Calculated properties

Sr<sub>2</sub>SnO<sub>4</sub> in P2<sub>1</sub>/m, No. 11 was studied in HSE06 hybrid DFT, where its theoretical minimum direct band gap equals 4.117 eV. Experimentally, Sr2SnO4 (Cmce) has an optical gap of 4.6 eV (roughly, at an unstated temperature, by optical absorption).
AlVO<sub>4</sub> in P2/c, No. 13 (at 3 GPa) was studied in RS-DDH, where its theoretical minimum direct band gap equals 2.945 eV.
α-Ga<sub>2</sub>O<sub>3</sub> was studied in HSE06 hybrid DFT, where its theoretical minimum direct band gap equals 4.805 eV. When Ga2O3 (R-3c) is measured, the smallest direct gap is 5.3 eV (α (corundum)).
Within mBJ, MgSn<sub>4</sub>Se<sub>5</sub> in C2/m, No. 12 is found to have a theoretical minimum direct band gap of 0.619 eV.
CaS<sub>3</sub> in Aea2, No. 41 was studied in HSE06 hybrid DFT, where its theoretical minimum direct band gap equals 1.948 eV.
rhombohedral PbZrO<sub>3</sub> in R3m, No. 160 was studied in HSE12s, where its theoretical minimum direct band gap equals 4.327 eV.
Mg3SSe2 in Immm (+2% biaxial strain in the (001) plane, other dimensions held) was studied in HSE06 hybrid DFT, where its theoretical minimum direct band gap equals 2.911 eV.
Cu<sub>2</sub>ZnSnS<sub>2</sub>Te<sub>2</sub> in Fmm2, No. 42 (at 2 GPa) was studied in mBJ (remark: doubtful: the gap is so narrow that the bands may be crossed or inverted), where its theoretical minimum direct band gap equals 0.105 eV.
Within DFT-LDA, orthorhombic Bi<sub>2</sub>SiO<sub>5</sub> in Cmc2<sub>1</sub>, No. 36 (-2% uniaxial strain along [100]) is found to have a theoretical minimum direct band gap of 2.599 eV.
Within DFT (PBEsol), Mg2GeO4 in Cmc21 (at 5 GPa) is found to have a theoretical minimum direct band gap of 3.645 eV. As measured, Mg2GeO4 (spinel, Fd-3m) has an optical gap of 5.1 eV (film, spectroscopic ellipsometry).
Within r²SCAN50, In<sub>4</sub>AlAs<sub>4</sub>Sb in R3m, No. 160 is found to have a theoretical minimum direct band gap of 1.940 eV.
Al<sub>2</sub>B<sub>3</sub>N<sub>5</sub> in I-4m2, No. 119 (at 5 GPa) was studied in r2SCAN meta-GGA, where its theoretical minimum direct band gap equals 3.872 eV.
Ba<sub>2</sub>BeN<sub>2</sub> in I4/mmm, No. 139 (+1.5% uniaxial strain along [100]) was studied in evGW0@r²SCAN, where its theoretical minimum direct band gap equals 1.756 eV.
Within HSE06 hybrid DFT, Ca<sub>3</sub>Ti<sub>2</sub>O<sub>7</sub> in I4/mmm, No. 139 (on the lattice of Sr3Ti2O7) is found to have a theoretical minimum direct band gap of 3.804 eV. As measured, unstrained Ca3Ti2O7 (Cmc21) has a band gap of 3.94 eV (single crystal, 300 K, optical absorption).
Within HSE12s, In<sub>2</sub>GaAlN<sub>4</sub> in P-42m, No. 111 is found to have a theoretical minimum direct band gap of 2.026 eV.
NaNb<sub>3</sub>O<sub>8</sub> in C2/c, No. 15 was studied in DFT (PBEsol), where its theoretical minimum direct band gap equals 2.983 eV.
Within vdW-DF2, Au<sub>2</sub>Bi<sub>2</sub>O<sub>2</sub>SSe in P4mm, No. 99 (remark: doubtful: the gap is so narrow that the bands may be crossed or inverted) is found to have a theoretical minimum direct band gap of 0.317 eV.
CaSbO<sub>2</sub>Cl in P2<sub>1</sub>/m, No. 11 (-1% biaxial strain in the (001) plane) was studied in DD-r²SCANH+SOC, where its theoretical minimum direct band gap equals 6.034 eV.
Within GLLB-SC, ordered Mg<sub>0.5</sub>Zn<sub>0.5</sub>Se in R3m, No. 160 (+3% biaxial strain in the (0001) plane) is found to have a theoretical minimum direct band gap of 2.447 eV.
ScGa<sub>2</sub>AlN<sub>4</sub> in Pmm2, No. 25 (+3% uniaxial strain along [100]) was studied in HSE06 hybrid DFT, where its theoretical minimum direct band gap equals 3.985 eV.
Within DFT (PBEsol), K<sub>2</sub>GeF<sub>2</sub>Cl<sub>4</sub> in I4/mmm, No. 139 is found to have a theoretical minimum direct band gap of 2.959 eV.
Within r²SCAN0, LaHBrI in R3m, No. 160 (at 0.5 GPa) is found to have a theoretical minimum direct band gap of 5.462 eV.
Within DFT (PBEsol), CsRb<sub>3</sub>H<sub>4</sub>Se<sub>4</sub> in P1, No. 1 (-2% uniaxial strain along [100]) is found to have a theoretical minimum direct band gap of 2.530 eV.
Mg<sub>4</sub>HgS<sub>2</sub>Se<sub>3</sub> in R3m, No. 160 was studied in HSE06 hybrid DFT, where its theoretical minimum direct band gap equals 1.690 eV.